Calculated properties

According to r2SCAN, ZrTi2NbSi8 [Pm] has an energy of formation of -0.52 eV/atom. At the rSCAN level, Ba2FeTaO6 [P4/mmm] (+3% biaxial strain in the (001) plane) (remark: not the ground state) shows a density of states within about 0.2 eV of the Fermi level of 0.091 states/eV per atom, a spin polarisation near the Fermi level of -52.86 % and a largest spin moment on one atom of 4.055 μB. According to GFN1-xTB (tight binding), ordered AlAs0.75Sb0.25 [R3m] (+3.6% equibiaxial strain in (10-10)) has a volume of 23.4 Å³/atom. At the PET-MAD-S 1.6 (machine-learned potential) level, Pb3HgVP4 [P-43m] (remark: doubtful: the cell is unstable against strain in DFT) shows a shear modulus (Hill average) of 3.78 GPa, a Young's modulus (Hill average) of 11.06 GPa, an elastic constant C11 of 61.41 GPa, an elastic constant C12 of 42.80 GPa and an elastic constant C44 of 1.85 GPa. At the PBEsol level, MnCoNi6 [P4/mmm] (-3% uniaxial deformation along [110], cell otherwise fixed) (remark: doubtful) shows an energy relative to the unstrained cell of 12.49 meV/atom. At the PBEsol level, MnCoGa2 [I4/mmm] (-2.25% uniaxial strain along [001], other dimensions held) shows a net moment of 0.00 μB/atom. Experiment gives unstrained MnCoGa2 (Fm-3m) a saturation moment per atom of 0.335 μB (5 K, magnetometry). At the PBEsol level, Au2Cu2InBi [I4mm] shows a density of states within about 0.2 eV of the Fermi level of 0.334 states/eV per atom. At the PBEsol level, AgCrS2 [P-3m1] shows a net moment of 0.75 μB/atom. At the PBEsol level, a sheet of SnS shows a hole mass (harmonic mean over directions) of 0.147 m_e. According to WC, W2MoGe3Si3 [I4mm] (-2% biaxial strain in the (001) plane) has a computed band gap of 0.00 eV. At the r2SCAN level, ordered K0.5Na0.5H [P4/mmm] (remark: doubtful) shows a lowest optical phonon at the zone centre (negative if imaginary) of -215.7 cm⁻¹. According to PET-OMat-S+D3(BJ) (machine-learned potential), HfCl4 [P2/c] (+0.75% equibiaxial strain in (001)) has an energy relative to the unstrained cell of 0.196 meV/atom and a mean in-plane stress, positive in tension of 0.138 GPa. According to revPBE+D3(BJ), ordered GaSe0.5S0.5 [P-3m1] has a bulk modulus of 38 GPa. According to PBEsol, GeSi5C2 [R3m] (+1% biaxial strain in the (0001) plane) has a volume of 14.5 Å³/atom. According to r2SCAN, InI [F-43m] has an energy relative to the Cmcm structure of 192.4 meV/atom. At the PET-OMat-S (machine-learned potential) level, ordered In0.6Ga0.4N [Cm] shows an elastic Debye temperature of 454.0 K.